Simulation summary

According to DFT-PBEsol, Al₄P₂AsSb [P4̄2m, #111] has an E_form of -0.37 eV per atom.
According to DFT-PBEsol, La₂FeAlO₆ [P4/mmm, #123] has an E_form of -2.96 eV per atom.
At the rev-vdW-DF2 level, GeBi₂Te₄ [R3m, #160] shows an E_form of -0.17 eV per atom. In the lab, GeBi2Te4 (R-3m) shows a formation enthalpy of -149.8 kJ/mol (powder, 298 K, EMF of concentration cells).
At the DFT-r2SCAN level, NiCu₂Sn [P6̄m2, #187] shows an E_form of 0.34 eV per atom. In the lab, NiCu2Sn (alloy, Fm-3m) shows a formation enthalpy of -56.39 kJ/mol (298 K, tin solution drop calorimetry).
According to PBE+D3(BJ), NbMo₃Se₄Te₄ [P3m1, #156] has an E_form of -0.50 eV per atom.
According to revPBE, Sr₂ZrGeO₆ [Fm3̄m, #225] has an E_form of -2.61 eV per atom.
At the revPBE level, InGa₂P₂As [Imm2, #44] shows an E_form of -0.33 eV per atom.
At the DFT-PBEsol level, HfZrTi₂O₈ [P422, #89] (remark: doubtful: it includes the strain energy of another functional's geometry) shows an E_form of -3.30 eV per atom.